Simulation summary

Ti2Pt3Zn [C2/m, monoclinic], (100) slab, 4.1 Å film by r²SCAN+rVV10 → work function Φ 4.2 eV
Zn4N2HF [F222, orthorhombic] by r²SCAN → mean atomic volume 11 Å³/atom
Cd2P3I [C2/c, monoclinic] by GGA-PBEsol → mean atomic volume 23 Å³/atom; vs experiment: Cd2P3I (Cc): volume = 23.74 Å³/atom (diffraction)
ordered Ta0.125Nb0.875 [I4/mmm, tetragonal], (100) slab, 11.6 Å film by HSE → calculated electronic band gap 0.0 eV
TaTiNi10 [C2/m, monoclinic] by r²SCAN → mean atomic volume 11 Å³/atom
Rb2ZnTe2 [Ibam, orthorhombic], selenium-on-tellurium substitution, 1 in 12 by r²SCAN → ΔE_sub -0.3 eV
ZrCuGeAs [P4/nmm, tetragonal], silicon-on-germanium substitution, 25% Si by MS0 → electronic DOS in a window of about ±0.4 eV centered on the Fermi energy 0.209 states/eV per atom
ordered TiSe2.5S0.5 [Pm, monoclinic] by r²SCAN+D3(BJ) → ΔE_mix vs. P21/m TiS3 and P21/m TiSe3 5.855 meV atom⁻¹